Computed values

CaMnSn in P4/nmm by HSE06 (remark: not the ground state) -> net moment 1.59 μB/atom
rutile vanadium dioxide by BEEF-vdW -> net moment 0.33 μB/atom
tetragonal Mn2GeS4 in I-42m, on the lattice of Mn2GeSe4 by PBEsol+U -> net moment 0.00 μB/atom
Ba2LaRuO6 in R-3, -1% uniaxial strain along [0001] by HSE06 (remark: not the ground state) -> net moment 0.30 μB/atom
cubic Mn2CoSi in F-43m, on the lattice of Mn2RuSi by OFR2 (remark: doubtful) -> net moment 0.75 μB/atom
tetragonal Co4Zn in I4/m by r²SCAN -> net moment 1.39 μB/atom
CuAu-type NiPt by PBEsol -> net moment 0.47 μB/atom; vs measured: Ni0.5Pt0.5 (alloy, Fm-3m): saturation moment per atom = 0.22 μB (average moment per atom)
trigonal Hf2FePd9 in P-3m1 by HSE06 (remark: not the ground state) -> net moment 0.38 μB/atom
rhombohedral CdLa2VO6 in R-3, on the lattice of MgLa2VO6 by r²SCAN -> net moment 0.10 μB/atom
CaMnF6 in R-3m by PBEsol+SOC -> net moment 0.37 μB/atom
MnS in Cmc21 by B3PW91 -> net moment 0.00 μB/atom
Heusler Co2MnSb in Fm-3m, at 3 GPa by PBEsol -> net moment 1.46 μB/atom